DFT results

Within SevenNet-l3i5 (machine-learned potential), Cs₃NaO₈ [#12] is found to have a shear modulus (Hill average) of 7.54 GPa, a Young's modulus (Hill average) of 20.06 GPa, a Poisson's ratio (Hill average) of 0.329, a longitudinal speed of sound in a polycrystal of 2.896 km/s, a transverse speed of sound in a polycrystal of 1.461 km/s and an elastic Debye temperature of 175.3 K.

Within MS0, CoCr₈ [#139] is found to have a density of states within about 0.2 eV of the Fermi level of 0.782 states/eV per atom, a spin polarisation near the Fermi level of 5.67 % and a largest spin moment on one atom of 1.502 μB.

SrGeS3 [Pm-3m] was studied in PBEsol, where its density of states within about 0.2 eV of the Fermi level equals 0.456 states/eV per atom, its shear modulus (Hill average) equals 31.84 GPa, its Young's modulus (Hill average) equals 82.71 GPa, its elastic constant C11 equals 125.6 GPa, its elastic constant C12 equals 39.98 GPa and its elastic constant C44 equals 26.07 GPa.

Within HSE06+BSE, CdKO₂Rb [#107] is found to have a median energy of the optical transitions of 6.008 eV.

Co₄Fe₃Ni₃ [#156] was studied in PBEsol (remark: doubtful), where its density of states within about 0.2 eV of the Fermi level equals 1.075 states/eV per atom, its spin polarisation near the Fermi level equals -36.57 % and its largest spin moment on one atom equals 1.700 μB.

Experiment gives CuInTe2 (I-42d) a band gap of 1.0 eV. Within B1WC, copper indium ditelluride (CuInTe₂) [#31] is found to have a calculated smallest direct gap of 0.367 eV.

Within LDA (VWN), MoNi₃ [#194] is found to have a density of states within about 0.2 eV of the Fermi level of 1.052 states/eV per atom.

When PbTe (cubic, Fm-3m) is measured, the bulk modulus is 41.3 GPa (from single-crystal elastic constants). Within r2SCAN, PbTe [Cmcm] is found to have a bulk modulus of 41 GPa.

Within PBEsol, GaHfLiPt [#216] is found to have a mean electron effective mass of 1.74 electron masses.

Au₄Ti [#87] (-2% equibiaxial strain in (001)) was studied in PET-MAD-S 1.6 (machine-learned potential), where its energy relative to the unstrained cell equals 3.751 meV/atom and its mean in-plane stress, positive in tension equals -1.952 GPa.

Within LDA, HfZr4Zn5 [P4/mmm] is found to have a density of states within about 0.2 eV of the Fermi level of 0.299 states/eV per atom.

CrHf₂Mn [#225] (-3% [111] uniaxial strain) was studied in PBEsol, where its volume equals 15.7 Å³ per atom.

Cd₂La₃O₈Y [#38] was studied in TASK, where its calculated band gap equals 1.96 eV.

Within PBEsol, As₂BaHfO₈ [#164] is found to have a hole mass (harmonic mean over directions) of 1.936 m_e, a shear modulus (Hill average) of 36.64 GPa, a Young's modulus (Hill average) of 92.32 GPa, an elastic constant C11 of 149.3 GPa and an elastic constant C12 of 73.01 GPa.

Within PET-OMAD-S (machine-learned potential), AgAs₂AuCa₂ [#38] is found to have a highest zone-centre vibration of the computed cell of 223.7 cm⁻¹ and an energy relative to the P-6m2 order of 2.323 meV/atom.

Within LDA, TiNiAl4 [F222] is found to have a density of states within about 0.2 eV of the Fermi level of 0.791 states/eV per atom.